Computed values

tetragonal Pb₄ZnSe₂Te₃ (I4mm) by r2SCAN+rVV10 => calculated bandgap 0.16 eV
Cs3MoO3H3 (R3), +2% uniaxial strain along [1-100] by DFT-HSE06 (remark: doubtful: the cells may differ in a second way, such as a distortion that only some of them made, so their differences needn't come from the stated change) => calculated bandgap 4.09 eV
tetragonal intermetallic V₈Ni (I4/mmm) by DFT-HSE06 => calculated bandgap 0.00 eV
orthorhombic Re₅Si (rhenium silicide) (Cmmm), cell parameters taken from Re₅Ga by optB88-vdW => calculated bandgap 0.00 eV
orthorhombic intermetallic Nb₂Mn₂FeAl (Cmcm) by HISS => calculated bandgap 0.00 eV
L21 TiCo₂Al by DFT-HSE06 (remark: doubtful) => calculated bandgap 0.00 eV
orthorhombic Ca₂LaAuSe₄ (calcium lanthanum gold selenide) (Cmmm) by DFT-HSE06 => calculated bandgap 1.66 eV
tetragonal Ti₂FePdSb₂ (titanium iron palladium antimonide) (I4̄2d), P = 2.5 GPa by DFT-HSE06 => calculated bandgap 1.16 eV
monoclinic Al₃AsS₃ (Cm) by DFT (LDA) => calculated bandgap 1.32 eV
beta-WB, under biaxial strain of +2.4% in the (001) plane, other dimensions fixed by DFT-PBEsol => calculated bandgap 0.00 eV [lab value: unstrained WB (Cmcm): band gap 0 eV (a metal, no gap)]
WAl5 (R32), +2% biaxial strain in the (10-10) plane, other dimensions held by DFT-HSE06 => calculated bandgap 0.00 eV
hexagonal WSSe (P6̄m2), 7% unlike-species pairs, P6̄m2 ordering by rVV10 => calculated bandgap 0.18 eV [lab value: WSSe (P3m1): optical gap 1.84 eV (film, 1 layer, photoluminescence band centre)]
C14H6Mn2O6 (P-1) by DD-r2SCANH => calculated bandgap 5.70 eV
monoclinic intermetallic CuTa₂W₅ (Pm), cell parameters taken from TiTa₂W₅ by DFT-HSE06 => calculated bandgap 0.00 eV
rhombohedral Bi₃InS₂Te₄ (R3m) by HSE06+D3(BJ) => calculated bandgap 0.58 eV
monoclinic MgZn₃SeSTe₂ (Cm) by GW (G₀W₀@r2SCAN) => calculated bandgap 2.61 eV
hexagonal TiAlB₄ (titanium aluminum boride) (P6/mmm), (112̄0) in-plane biaxial strain of -3% by DFT-r2SCAN => calculated bandgap 0.00 eV
triclinic C₂₀H₁₇N₃O₃ (P1), P = 0.5 GPa by HSE06+D3(BJ) => calculated bandgap 4.22 eV
triclinic C₄H₂₀B₄Cl₂N₂O₆ (P1̄), +2.4% strain along [010], no Poisson relaxation by GW (G₀W₀@r2SCAN) => calculated bandgap 7.23 eV
tetragonal Hf₄O₄TeS₃ (I4mm), 43% unlike-species pairs, I4mm ordering by DD-RSH-CAM => calculated bandgap 2.19 eV
orthorhombic intermetallic PtCu₅ (Cmmm), P = 5 GPa by DFT-HSE06 => calculated bandgap 0.00 eV
hcp Ru (P63/mmc), +1.12% shear strain between [1-100] and [0001] by DFT-r2SCAN => calculated bandgap 0.00 eV [lab value: unstrained Ru (hexagonal, P63/mmc): band gap 0 eV (a metal, no gap)]
In5N2P2Sb (R3m), at 4 GPa by DFT-HSE06 => calculated bandgap 0.00 eV
Ca2IrNi3P4 (P-4m2), at 16 GPa by HISS+SOC => calculated bandgap 0.00 eV
Ge2As2Te5 (P-3m1), +1.5% uniaxial strain along [0001] by DFT (LDA) => calculated bandgap 0.36 eV
orthorhombic intermetallic Au₂GaSn₂ (Cmc2₁), -2.4% axial strain in the [010] direction by HSE12s => calculated bandgap 0.00 eV
orthorhombic Hf₂IrPdSi₂ (hafnium iridium palladium silicide) (Pmc2₁) by DFT-HSE06 => calculated bandgap 0.00 eV
CoCuAl4 (C2/m) by DFT-HSE06 => calculated bandgap 0.00 eV
hexagonal LuSe (lutetium selenide) (P6₃/mmc), cell parameters taken from LuTe by DFT-r2SCAN => calculated bandgap 0.00 eV
C10H10Br2N2 (P-1), at 3 GPa by HSE06+D3(BJ) => calculated bandgap 2.00 eV
BaMn3O4 (Cmmm) by OFR2 => calculated bandgap 0.00 eV
LuAgS2 (I41md), at 6 GPa by DFT-HSE06 => calculated bandgap 1.94 eV